DFT results

Task: estimate the r2SCAN result for Al2IrPt (space group Cmmm).
Answer: cell volume per atom 13.9 Å3/atom

Task: estimate the r2SCAN result for CuNbNi2 (space group I4/mmm).
Answer: cell volume per atom 12.4 Å3/atom

Task: estimate the PBEsol result for Cu4HfMg2Zr (space group P4/mmm).
Answer: cell volume per atom 15.5 Å3/atom

Q: What does PET-OMAD-S (machine-learned potential) give for Ru3V2Zn (space group P4/mmm) (-0.8% axial strain in the [001] direction)?
A: The cell volume per atom is 13.1 Å3/atom.

Q: What does r2SCAN give for La2Mn2O3Te2 (space group I4/mmm) ((100) plane strained biaxially by -2.4%)?
A: The cell volume per atom is 19.5 Å3/atom.

Task: estimate the PBEsol result for FrK2F3 (space group P-3m1) (+2.4% uniaxial strain along [0001]).
Answer: cell volume per atom 21.9 Å3/atom

Q: What does PET-OMat-S+D3(BJ) (machine-learned potential) give for Al3NP2 (space group P3m1) (-3% biaxial strain in the (0001) plane)?
A: The cell volume per atom is 16.0 Å3/atom.

Q: What does HSE06 give for CN3TaTi3 (space group P4/mmm)?
A: The cell volume per atom is 9.8 Å3/atom.

Task: estimate the r2SCAN result for CaZnSn (space group P63mc) (at 1 GPa).
Answer: cell volume per atom 23.2 Å3/atom
In the lab, CaZnSn (P63mc) at ambient pressure shows a volume of 23.86 Å³/atom (diffraction).

Q: What does PBEsol give for Lu3O4S3Sc (space group Amm2)?
A: The cell volume per atom is 15.1 Å3/atom.

Q: What does r²SCAN+rVV10 give for Sn2Zn (space group Fm-3m)?
A: The cell volume per atom is 24.5 Å3/atom.

Q: What does PBEsol give for GaMgPt2 (space group I4/mmm)?
A: The cell volume per atom is 14.8 Å3/atom.

Task: estimate the r2SCAN result for GeSbV (space group I4mm).
Answer: cell volume per atom 17.1 Å3/atom

Q: What does HSE06 give for Al2CaNi3 (space group P6/mmm) (under an applied pressure of 2 GPa)?
A: The cell volume per atom is 14.7 Å3/atom.

Q: What does r2SCAN give for cubic BaF2 (space group Fm-3m) (started as C2/m)?
A: The cell volume per atom is 19.7 Å3/atom.
As measured, it has a volume of 19.86 Å³/atom (diffraction).

Q: What does optPBE-vdW give for AgLaN (space group P4/nmm)?
A: The cell volume per atom is 19.0 Å3/atom.

Q: What does HSE06+D3 give for BrH3Si (space group Cmc2_1)?
A: The cell volume per atom is 18.4 Å3/atom.

Q: What does LDA give for Cs2AgAuTiS4 (space group C222) (at 2 GPa)?
A: The cell volume per atom is 24.1 Å3/atom.

Task: estimate the AM05 result for CaO3SSr3 (space group Amm2).
Answer: cell volume per atom 18.6 Å3/atom

Q: What does LDA give for Mg4ZnS4Te (space group I-4)?
A: The cell volume per atom is 23.3 Å3/atom.

Q: What does SCAN+rVV10 give for TaPtS3Se (space group Pm)?
A: The cell volume per atom is 19.7 Å3/atom.

Q: What does PBEsol give for HfInNbZn (space group P4mm)?
A: The cell volume per atom is 18.1 Å3/atom.

Task: estimate the PET-OMat-S (machine-learned potential) result for CaMg6Sb6Sr2 (space group P-31m).
Answer: cell volume per atom 30.2 Å3/atom

Task: estimate the vdW-DF2 result for S2Te2TiW (space group P3m1).
Answer: cell volume per atom 25.4 Å3/atom

Q: What does PET-MAD-S 1.6 (machine-learned potential) give for Pt2Ta (space group I4/mmm)?
A: The cell volume per atom is 16.2 Å3/atom.
In experiments on Pt2Ta (Cmcm), the volume is 15.90 Å³/atom (diffraction).

Q: What does MACE-MPA-0 (machine-learned potential) give for AlAsB2P2 (space group Imm2) ((100) plane strained biaxially by +1%)?
A: The cell volume per atom is 15.2 Å3/atom.

Task: estimate the PET-OMat-S+D3(BJ) (machine-learned potential) result for GaIn2N3 (space group P-3m1) ((0001) plane strained biaxially by +1%).
Answer: cell volume per atom 11.9 Å3/atom

Q: What does optB88-vdW give for BaHf2O6Sr (space group R3) (under an applied pressure of 5 GPa)?
A: The cell volume per atom is 14.9 Å3/atom.

Q: What does PBEsol give for AuCd-type MoPt ((010) plane strained biaxially by -2.4%)?
A: The cell volume per atom is 14.5 Å3/atom.

Q: What does r2SCAN give for AsBr5K2 (space group C2)?
A: The cell volume per atom is 41.2 Å3/atom.

Q: What does LDA give for L12 Rh3Ta (+1.2% axial strain in the [001] direction)?
A: The cell volume per atom is 14.1 Å3/atom.
Measurements on unstrained Rh3Ta (Pm-3m) find a volume of 14.38 Å³/atom (diffraction).

Task: estimate the LDA result for Ni2VZn (space group P4/mmm).
Answer: cell volume per atom 11.0 Å3/atom